{"compound": "cubic Ga₄C", "space_group": "Pm3̄m, #221", "method": "DFT-PBE", "lowest optical phonon frequency at Γ (imaginary shown as negative) [cm⁻¹]": -150.9}
{"compound": "hexagonal ZnS (zinc sulfide)", "space_group": "P6₃/mmc, #194", "method": "DFT-PBEsol", "atomic volume [Å3/atom]": 16.0, "measured": "ZnS (10-layer polytype, P63mc): volume 19.76 Å³/atom (diffraction)"}
{"compound": "cubic ordered K₀.₅Na₀.₅ZnF₃", "space_group": "Fm3̄m, #225", "system": "-1.5% uniaxial deformation along [001]", "method": "HSE06@PBE", "computed Eg [eV]": 5.85}
{"compound": "NiCu", "space_group": "Pm-3m", "method": "WC", "electronic density of states at the Fermi level N(EF) [states/eV per atom]": 1.504, "mean magnitude of the group velocity on the Fermi surface [10⁵ m/s]": 1.850, "near-EF spin polarization [%]": -61.73, "maximum site-projected spin moment [μ_B]": 0.139, "relative energy E_rel vs. the CuPt-type polymorph [meV/atom]": 70.26}
{"compound": "trigonal IrPtO₄", "space_group": "P3̄m1, #164", "method": "PBE+D3(BJ)", "single-crystal elastic constant C33 [GPa]": 42.43, "single-crystal elastic constant C44 [GPa]": 14.67}
{"compound": "orthorhombic Nb₂CuAl", "space_group": "Pmmm, #47", "method": "DFT-r2SCAN", "maximum distance from Cu to its first-shell neighbors [Å]": 2.835}
{"compound": "BiSbSe2Te", "space_group": "R3m", "method": "DFT (LDA)", "bulk elastic modulus [GPa]": 45, "measured": "BiSbSe2Te (alloy, R-3m): bulk modulus 46.5 GPa (high-pressure X-ray diffraction)"}
{"compound": "tetragonal LaPd₂Ge₂", "space_group": "I4/mmm, #139", "system": "-3% uniaxial deformation along [001]", "method": "DFT (LDA)", "D(E) averaged from about 0.2 eV below to about 0.2 eV above EF [states/eV per atom]": 0.525}
{"compound": "monoclinic NiMnV₂O₇", "space_group": "C2, #5", "method": "DFT-PBEsol", "atomic volume [Å3/atom]": 11.7}
{"compound": "orthorhombic ordered In₀.₇₅Ga₀.₂₅Te₀.₈₇₅S₀.₁₂₅", "space_group": "Amm2, #38", "system": "at 1 gigapascals", "method": "TPSS", "atomic volume [Å3/atom]": 28.9}
{"compound": "orthorhombic GeSi₂O₆", "space_group": "C222, #21", "system": "-0.8% uniaxial deformation along [001]", "method": "DFT-PBE", "computed Eg [eV]": 4.49}
{"compound": "rhombohedral Mn₂Pt₂GaBi", "space_group": "R3m, #160", "system": "collinear AFM, moments changing sign from one (101̄0) plane to the next", "method": "DFT-PBE", "magnetization M [μ_B/atom]": 0.00}
{"compound": "rock-salt lithium hydride", "system": "biaxially strained by +1% in the (001) plane", "method": "AM05", "atomic volume [Å3/atom]": 8.3, "measured": "unstrained LiH (Fm-3m): volume 8.16 Å³/atom (diffraction)"}
{"compound": "β-silicon nitride", "system": "+3% uniaxial deformation along [112̄0], cell otherwise fixed", "method": "GFN1-xTB (tight binding)", "strain energy per atom [meV/atom]": 9.980, "stress along the uniaxial loading direction (positive for tension) [GPa]": 9.290}
{"compound": "cubic calcium zirconate", "space_group": "Pm3̄m, #221", "method": "WC", "atomic volume [Å3/atom]": 13.8, "measured": "volume 12.99 Å³/atom (diffraction)"}
{"compound": "orthorhombic Ga₆P₅As", "space_group": "Pmm2, #25", "method": "DFT-PBE", "enthalpy of formation [eV atom⁻¹]": -0.40}
{"compound": "geikielite (magnesium titanate)", "space_group": "R3̄, #148", "method": "rigid-ion Morse (force field)", "lowest optical phonon frequency at Γ (imaginary shown as negative) [cm⁻¹]": 214.9}
{"compound": "cubic IrO₂ (iridium oxide)", "space_group": "Pa3̄, #205", "method": "DFT-PBEsol", "speed of sound (longitudinal, polycrystalline) [km/s]": 6.413, "isotropic aggregate VS [km/s]": 3.446, "ΘD (elastic) [K]": 539.4}
{"compound": "trigonal Na₂CuClBr₂", "space_group": "P3m1, #156", "method": "DFT-PBE", "computed Eg [eV]": 1.37}
{"compound": "triclinic CaGe₂O₅", "system": "+3% uniaxial deformation along [010]", "method": "DFT-PBE", "atomic volume [Å3/atom]": 11.9, "measured": "unstrained CaGe2O5 (P-1): volume 11.35 Å³/atom (diffraction)"}
{"compound": "CoCu", "space_group": "R-3m", "method": "DFT-PBEsol", "magnetization M [μ_B/atom]": 0.78}
{"compound": "monoclinic ordered RbAuI₂.₅Cl₀.₅", "space_group": "Cm, #8", "system": "biaxially strained by -1% in the (100) plane", "method": "DFT-r2SCAN", "remark": "doubtful: the result may have an error that comes from the set-up or the analysis", "conduction-band effective mass [m_0]": 0.21}
{"compound": "tetragonal Cu₂ZnSnSe₄ (CZTSe)", "space_group": "I4̄2m, #121", "system": "-3% uniaxial deformation along [001]", "method": "HSEsol", "computed direct gap Eg,dir [eV]": 0.442, "measured": "unstrained Cu2ZnSnSe4 (tetragonal (kesterite or stannite), I-4): band gap 0.93 eV (300 K, spectroscopic ellipsometry)"}
{"compound": "RuCoNi", "space_group": "P21/m", "system": "+1.5% biaxial strain in the (100) plane, other dimensions held", "method": "DFT-PBE", "magnetization M [μ_B/atom]": 0.55}